compound, space group, case, measured, functional, remark, result
ordered ScIn0.5Ga0.5O3, R3, -, -, PBE, -, formation energy -2.62 eV per atom
ordered W0.5Mo0.5Se0.5S0.5Te, P3m1, -, -, rev-vdW-DF2, -, calculated largest spacing between adjacent energy levels near the Fermi level 0.521 eV; calculated ε(lowest unoccupied) − ε(highest occupied) 0.521 eV
Ni2AlBi, Pmn21, "(100) surface, 5.9 Å film", -, PBE, -, WF 4.36 eV
S6SnTaTi, R3, -, -, r2SCAN, -, density of states N(E) averaged over approximately EF ± 0.2 eV 0.196 states/eV per atom
ordered PbS0.6Se0.4, Immm, "(010) surface, 9.2-Å-thick slab", -, PW91, doubtful: it includes the strain energy of another functional's geometry, surface formation energy 0.27 J/m²
C2ScV, R-3m, -, -, RPBE, -, density of states N(E) averaged over approximately EF ± 0.2 eV 0.219 states/eV per atom; mean Fermi velocity ⟨vF⟩ 4.044 10⁵ m/s
MoNbSi6V8, I-42m, -, -, PBEsol, -, formation energy -0.58 eV per atom
GeSi4Sn, P21, "neutral Si-site vacancy (next to 2 Ge and 2 Sn), simulation box of 24 atoms", -, LDA, doubtful: it relaxed to a cell whose proportions differ from the given one's by over 8%, calculated ε(lowest unoccupied) − ε(highest occupied) 0.000 eV
sodium hydrogen difluoride, R-3m, "substitutional Li impurity at the Na site, 1-in-8 replacement", -, HSE06, -, calculated largest spacing between adjacent energy levels near the Fermi level 9.139 eV; calculated ε(lowest unoccupied) − ε(highest occupied) 9.139 eV
SSb2SeTe, R3m, "2D form, 2L", -, PBE+D3, doubtful, E_vac − E_VBM 4.98 eV
cubic boron arsenide, -, -, "shear modulus = 128 GPa (zincblende, single crystal, averaged), Young's modulus = 388 GPa (cubic, single crystal), C11 = 285 GPa (cubic, single crystal, 298 K), C12 = 76 GPa (single crystal, 295 K, picosecond interferometry), C44 = 149 GPa (zinc blende, single crystal, 300 K, picosecond ultrasonics with literature bulk modulus), Poisson's ratio = 0.22 (cubic)", PBE, -, shear modulus (VRH average) 124.9 GPa; isotropic Young's modulus in the Voigt–Reuss–Hill (VRH) scheme 284.8 GPa; C11 266.3 GPa; C12 64.72 GPa; C44 144.1 GPa; Poisson's ratio νH in the Hill approximation 0.140
β-GaInO3, -, "(100) surface, 19.1-Å-thick slab", "bulk GaInO3 (β-Ga2O3 type, C2/m): band gap = 3.3 eV (approximate)", PBEsol, -, calculated energy gap 1.70 eV
BaSrLaRuO6, R3, -, -, optB88-vdW, doubtful: the gap is so narrow that the bands may be inverted, hole effective mass mh* harmonically averaged over directions 3.165 m_0
ordered Sn0.5Si0.5O2, Cmmm, "-1.5% biaxial strain in the (010) plane, {110} in the parent tetragonal cell", -, PBEsol, -, calculated largest spacing between adjacent energy levels near the Fermi level 2.445 eV; calculated ε(lowest unoccupied) − ε(highest occupied) 2.445 eV
tetragonal zirconium trialuminide, -, "neutral Al on the Zr site, 40-atom cell, Al-rich growth conditions", -, PET-OMAD-S (machine-learned potential), -, ΔEf 0.53 eV
MoSSe, Cm, -, "MoSSe (Janus 1H monolayer, P3m1): optical gap = 1.75 eV (monolayer, 77 K, photoluminescence)", HSE06@PBE, -, calculated energy gap 1.28 eV
MoS3SeTi, P3m1, "neutral Ti-site vacancy, simulation box of 24 atoms", -, r2SCAN, doubtful, density of states N(E) averaged over approximately EF ± 0.4 eV 0.084 states/eV per atom
CN2Zr3, Fmmm, -, -, WC, -, density of states N(E) averaged over approximately EF ± 0.4 eV 0.259 states/eV per atom
chalcopyrite cadmium germanium arsenide, -, "(110) surface, 6.4-Å-thick slab", -, PBE, -, surface formation energy 0.48 J/m²
HfZrO4, P21, "(001) surface, 15.8 Å film", -, PBE, -, nearest-neighbor distance averaged over all atoms 2.061 angstrom; slab thickness between the outermost nuclei 15.07 angstrom; minimum distance between any two atoms 1.929 angstrom
ordered SnGe0.5Si1.5N4, Pm, "neutral Si on the Sn site (site 2 of 2), 28-atom supercell, elemental reference states", -, PBEsol, doubtful, ΔEf -3.65 eV
CaHF, F-43m, -, -, PBE, -, calculated energy gap 4.72 eV
BrNiS, Pmmn, "2D form, 2L", -, optB88-vdW, -, density of states N(E) averaged over approximately EF ± 0.2 eV 0.665 states/eV per atom
ordered Mg0.5Zn0.5O, P3m1, "(11-20) surface, 4.9-Å-thick slab", -, PBE+D3, -, E_vac − E_VBM 5.71 eV
AlAs3In2, P3m1, -, -, HSE06, -, calculated largest spacing between adjacent energy levels near the Fermi level 0.887 eV; calculated ε(lowest unoccupied) − ε(highest occupied) 0.887 eV
AsB2Sb, P3m1, "(11-20) surface, 3.6-Å-thick slab", -, PBEsol, doubtful: it includes the strain energy of another functional's geometry, surface formation energy 0.95 J/m²
Mg2O3Zn, P21/m, "neutral O-site vacancy (next to 3 Mg and 3 Zn), 24-atom supercell, elemental reference states", -, optB88-vdW, doubtful: it includes the strain energy of another functional's geometry, ΔEf 5.63 eV
BrCl5Cu6, P31m, -, -, PET-OMAD-S (machine-learned potential), -, K0 59 GPa
GaAl2As3, P3m1, "neutral As vacancy (next to 3 Al and 1 Ga), 24-atom cell", -, r2SCAN, "doubtful: the moment doesn't fit the electron count, so bands are partly filled on this k-mesh", net μ_spin per cell 0.888 μB; largest local magnetic moment (spin contribution) 0.058 μB
Cu2Ni, Immm, -, -, EAM (force field), -, average volume per atom 11.7 Å³ per atom
tricopper silicide, -, "(100)-oriented film, thickness of about 7 Å, with substitution of the outermost Cu by Ag", -, PBE, -, density of states N(E) averaged over approximately EF ± 0.2 eV 0.357 states/eV per atom
demicheleite-(I) (bismuth sulfide iodide), Pnma, "substitutional Te impurity at the I site, 1-in-8 replacement", -, r²SCAN+D4, doubtful: it includes the strain energy of another functional's geometry, substitution energy 1.80 eV